HSE06 gives sodium cyanide [No. 62] a theoretical Eg of 7.49 eV.
rMS-RPBEl gives Sn3GeSi2 [No. 8] a theoretical Eg of 0.00 eV.
r²SCAN50 gives La3In3Sc2O12 [No. 146] a theoretical Eg of 7.08 eV.
r²SCAN gives In5P2As3 [C2] a theoretical Eg of 0.45 eV. Experiment gives In5P2As3 (alloy, F-43m) a band gap of 0.79 eV (film, 77 K, photoluminescence).
PBEsol gives La5Zn4Al [No. 123] a theoretical Eg of 0.00 eV.
r²SCAN+rVV10 predicts that the (10-10) surface plane of Nb2IrCo3 [No. 194] (4.1 Å thick) has a theoretical Eg of 0.00 eV.
HISS predicts that a (100) film of TaGa2Al (about 11 Å thick ({110} on the underlying tetragonal axes)) has a theoretical Eg of 0.00 eV.
r²SCANh gives orthorhombic cadmium metastannate a theoretical Eg of 2.39 eV. In the lab, it shows a band gap of 3.0 eV (powder).
BEEF-vdW predicts that the (100) surface plane of YRh2GaSi [No. 129] (6.1 Å thick) has a theoretical Eg of 0.00 eV.
LDA predicts that the (110) surface plane of magnesium acetylide [No. 136] (13.9 Å thick) has a theoretical Eg of 2.20 eV.
HSE06 gives tetragonal double perovskite barium holmium tantalate a theoretical Eg of 5.16 eV.
r²SCAN+rVV10 predicts that TaVCr4Mo2 [No. 115] has a theoretical Eg of 0.00 eV.
LDA gives the (10-10) surface of MgAu2AgAl2 [P-3m1] (11.6 Å film) a theoretical Eg of 0.00 eV.
HSE06 predicts that the (11-20) surface of In2Al2N3P [P3m1] (8.5 Å film) has a theoretical Eg of 0.99 eV.
HSEsol predicts that the (11-20) surface plane of TiNb3C3 [No. 160] (4.6 Å thick) has a theoretical Eg of 0.00 eV.
HSE06 gives the (010) surface plane of gallium tantalate [No. 33] (9.3 Å thick) a theoretical Eg of 4.89 eV. In experiments on bulk GaTaO4 (P2/c), the band gap is 4.61 eV (powder, diffuse reflectance).
HSE06 predicts that a (001) thin film of LaAu (thickness ~9 Å, Ag replacing the outermost Au atoms) has a theoretical Eg of 0.00 eV.
HSE06 gives the (100) surface of YRuO3 [Pnma] (5.8 Å film) a theoretical Eg of 1.63 eV. As measured, bulk YRuO3 (Pnma) has a band gap of 0.07 eV (temperature dependence of resistivity).
HSE06 gives the (110) surface plane of ScNiAl4 [No. 11] (7.6 Å thick) a theoretical Eg of 0.00 eV.
WC gives Cd2OS [No. 122] (remark: doubtful: the gap is so narrow that the bands may be crossed or inverted) a theoretical Eg of 0.12 eV.
sX-LDA predicts that the (110) surface of LaPt [Fm-3m] (16.8 Å film) has a theoretical Eg of 0.00 eV. In experiments on bulk LaPt (Cmcm), the band gap is 0 eV (a metal, no gap).
PBEsol predicts that the (001) surface of GdBi [Fm-3m] (15.7 Å film) has a theoretical Eg of 0.00 eV.
HSE06 gives scheelite-type LuVO4 [I41/a] a theoretical Eg of 4.13 eV. Experimentally, LuVO4 (I41/amd) has a band gap of 3.87 eV (luminescence excitation spectra).
HSE12 predicts that the (100) surface plane of Sr2PtZn [No. 11] (11.5 Å thick) has a theoretical Eg of 0.00 eV.
HSE06 predicts that the (100) surface plane of CsCaMnCl6 [No. 5] (10.4 Å thick) has a theoretical Eg of 1.98 eV.
HSE06 predicts that Ir2Rh3 [P21/m] has a theoretical Eg of 0.00 eV.
HSE03 predicts that the (0001) surface plane of Mg3Zr4 [No. 176] (5.0 Å thick) has a theoretical Eg of 0.00 eV.
HSE06 predicts that Zr4CoPt [No. 124] has a theoretical Eg of 0.00 eV.
r²SCAN gives the (11-20) surface plane of Au2Cu3InSn6 [No. 148] (7.5 Å thick) a theoretical Eg of 0.00 eV.
HSE06 gives the (110) surface plane of CoFe [No. 221] (5.9 Å thick) a theoretical Eg of 0.00 eV. Measurements on bulk CoFe (phase not stated) find a band gap of 0 eV (metallic, no gap).
HSE06 predicts that GaMoO4F [No. 129] has a theoretical Eg of 4.63 eV.
HISS predicts that the (11-20) surface plane of calcium nitride chloride [No. 194] (9.0 Å thick) has a theoretical Eg of 2.46 eV.